Calculated properties

r2SCANh predicts that Be7ZnSn8As16 (I-4) has a volume of 22.4 Å³ per atom.
r2SCAN+rVV10 gives AuIn15Ga16Sb32 (I-4m2) a volume of 31.3 Å³ per atom.
r2SCAN+U predicts that Cd(VO)2(PO4)2 (P21/c) has a volume of 11.8 Å³ per atom. In the lab, Cd(VO)2(PO4)2 (P21/c) shows a volume of 11.81 Å³/atom (diffraction).
r2SCAN meta-GGA gives NaI3O8 (P-4) a volume of 16.0 Å³ per atom.
r2SCAN meta-GGA gives Al72O71N24S (Cm) a volume of 9.1 Å³ per atom.
r2SCAN meta-GGA predicts that Pr2Ni7P4 (Pmn21) has a volume of 14.1 Å³ per atom. In the lab, Pr2Ni7P4 (Pmn21) shows a volume of 13.99 Å³/atom (diffraction).
HSE06 hybrid DFT predicts that Mg2AuBS4 (I-42m) has a volume of 19.1 Å³ per atom.
HSE06+D3 gives chalcopyrite CuGaTe2 (I-42d) (no spin) a volume of 26.2 Å³ per atom.
r2SCAN meta-GGA predicts that La2Ni3Ir (R-3m) has a volume of 16.9 Å³ per atom.
r2SCAN+rVV10 gives Ba2PdZn (R3m) a volume of 37.1 Å³ per atom.
r2SCAN meta-GGA gives Cu3Au2 (P4/m) a volume of 14.0 Å³ per atom.
DFT (PBEsol) gives Ti5SiSb2 (I4/mcm) a volume of 16.8 Å³ per atom.